Computed values

NaCl-type sodium bromide
functional: PW91
mean atomic volume: 27 Å3/atom
measured: volume = 26.65 Å³/atom (305 K, diffraction)